Simulation summary

LiScS2 (R-3m), P substituting for S, 1 in 26 by B3LYP (remark: doubtful) → net spin moment of the cell 1 μB, largest spin moment on one atom 0.222 μB
BaPbNb₂O₆ (P4/mmm), V_Pb (q = 0), cell size N_atoms = 40 by r2SCAN meta-GGA → density of states within about 0.4 eV of the Fermi level 0.248 states/eV per atom
CdZn3O4 (P3m1), (11-20) surface, 8.2 Å film by HSE06@PBE → ionization energy 7.25 eV
In₄AlGaAs₆ (Cm) by PET-MAD-S 1.6+D3(BJ) (machine-learned potential) → volume 26.0 Å³/atom
niobium diarsenide (I4/mmm), (110) facet, thickness t = 9.6 Å by r2SCAN meta-GGA (remark: doubtful: it includes the strain energy of another functional's geometry) → surface energy 0.66 J/m2
ZrGeSi₄N₈ (F4̄3m) by PET-OMAD-S (machine-learned potential) → energy of formation -0.96 eV/atom
RuAl₂ (I4/mmm), (110) facet, thickness t = 17.7 Å by DFT (PBEsol) → work function 4.52 eV
HfTa2Si6 (C222), (001) surface, 6.6 Å film by r2SCAN meta-GGA → work function 4.11 eV
B4 magnesium sulfide, (101̄0) facet, thickness t = 7.0 Å by DFT (PBEsol) → ionization energy 6.54 eV
SnGeSeTe (R3m) by DFT (PBE) → hole mass (harmonic mean over directions) 0.206 m_e
brizziite (sodium antimonate), (101̄1) facet, thickness t = 9.0 Å by r2SCAN meta-GGA (remark: doubtful: it includes the strain energy of another functional's geometry) → surface energy 1.13 J/m2
antimony phosphate (P2₁/m) by PBE+D3(BJ) → density 4.428 g/cm³, mean distance to the nearest neighbour 1.629 Å, lattice constant a 4.725 Å, lattice constant b 6.846 Å, lattice constant c 5.051 Å, β of the conventional cell 95.92 °; vs measured: density = 4.45 g/cm³ (X-ray density), a = 5.103, b = 6.772, c = 4.744 Å (monoclinic layered, 300 K, powder XRD, on the paper's own axes)